compound  symmetry  functional  result  measured
CsRbN6  P4/m, no. 83  r2SCAN  density 3.10 g/cc; energy relative to competing phases 7 meV atom⁻¹; E_coh 3.95 eV/atom  -
Li2NaSb  Fm-3m, no. 225  r2SCAN, of the electrons alone, at long wavelengths  optical refractive index 2.785; birefringence magnitude 0.000  -
Na2KRbBr4  R-3m, no. 166  r2SCAN+rVV10  density 3.27 g/cc; energy relative to competing phases 21 meV atom⁻¹; E_coh 3.11 eV/atom  -
Cd5AuMg2Li2  R-3m, no. 166  r2SCAN  width of the photon-energy range with indefinite permittivity 0.00 eV; C*ab 2; L* value 93; colour coordinate a* -2; CIELAB b* -1; smallest principal plasma frequency ħω_p 6.95 eV  -
SbTeCl  Pmn2_1, no. 31  r2SCAN+rVV10  magnetic moment per atom 0.00 μ_B/atom  -
ScRbO2  P6_3/mmc, no. 194  HSE06  cell volume per atom 14.6 Å³ per atom  volume 14.63 Å³/atom (diffraction)
Ba3KS3Cl  R3m, no. 160  vdW-DF-cx  E_form -2.12 eV/atom  -
CuKP3  Fmmm, no. 69  r2SCAN+rVV10  cell volume per atom 25.6 Å³ per atom  -
Hg2LaSrAs3  P2_1/m, no. 11  r2SCAN+rVV10  magnetic moment per atom 0.00 μ_B/atom  -
RbGeBr3  R3c, no. 161  HSE06  theoretical smallest valence-to-conduction band separation at the same k-point 2.19 eV  -
PaScOs2  Fm-3m  PBEsol  thermal pressure coefficient at room temperature (PBEsol) 3.88 MPa/K; absolute value of the mean linear thermal expansion coefficient at room temperature (PBEsol) 7.0 ppm/°C  -
ScUC2  R-3m, no. 166  PBEsol  density 9.19 g/cc; density of states at the Fermi level 0.68 per eV per atom  -